Computed values

At the HSEsol level, rhombohedral Al5As2BiP2 (R3m) (-0.5% biaxial strain in the (0001) plane) shows a volume of 23 Å³/atom.

According to GGA-PBEsol, InAl3P2As2 (Amm2) has a volume of 23 Å³/atom.

At the SevenNet-l3i5 (machine-learned potential) level, rhombohedral AlAsPTl (R3m) shows a volume of 26 Å³/atom.

Experiment gives CSi (R3m) at ambient pressure a volume of 10.36 Å³/atom (diffraction). According to GFN1-xTB (tight binding), orthorhombic CSi (Pnnm) (at 9 GPa) has a volume of 11 Å³/atom.

According to HSE, Ga2AlIn2N5 (R3m) has a volume of 13 Å³/atom.

At the GGA-PBEsol level, trigonal Ge7SiSn4 (P3m1) (-3% biaxial strain in the (0001) plane) shows a volume of 25 Å³/atom.

According to r²SCAN, tetragonal AgWZn2 (P4/mmm) has a volume of 15 Å³/atom.

According to r²SCAN, monoclinic Br3Fr2I2K3 (C2/m) has a volume of 47 Å³/atom.